Calculated properties

Crystal & Symmetry & Case & Theory & Cell volume per atom [Å3/atom] & expt. \\
\hline
Ga₃AlPAs₃ & P3m1 & +2% equibiaxial strain in (0001) & hybrid DFT (HSE06) & 23.0 & - \\
ordered CuS₀.₅Te₀.₅ & P-4m2 & - & r2SCAN-L & 21.0 & - \\
CsICl₂ & P6₃/mmc & - & DFT (r2SCAN) & 53.5 & CsICl2 (R-3m): volume = 35.27 Å³/atom (diffraction) \\
YSH & P6₃/mmc & +2% equibiaxial strain in (11-20) & DFT (r2SCAN) & 15.7 & - \\
Sr2CuO2F & R-3m & - & r2SCAN+rVV10 & 18.0 & - \\
ordered MgAs₀.₅P₃.₅ & P1 & +1% equibiaxial strain in (001) & PBEsol0+SOC & 19.9 & - \\
SnSi₂ & P2/m & - & hybrid DFT (HSE06) & 24.5 & - \\
AlAsO4 & I-4 & +3% biaxial strain in the (001) plane & CHGNet 0.3.0 (machine-learned potential) & 17.5 & unstrained AlAsO4 (P3121): volume = 13.66 Å³/atom (diffraction) \\
BaZn₂GeSi & I4mm & - & SevenNet-0 (machine-learned potential) & 21.7 & - \\
HfZrInAl & P4mm & - & DFT (r2SCAN) & 20.3 & - \\
HfZrS₃Se & Pm & +2% strain applied along the [001] axis & rVV10 & 24.0 & - \\
Ga₂AlAsTe₃ & Cm & - & r2SCAN+SOC & 29.0 & - \\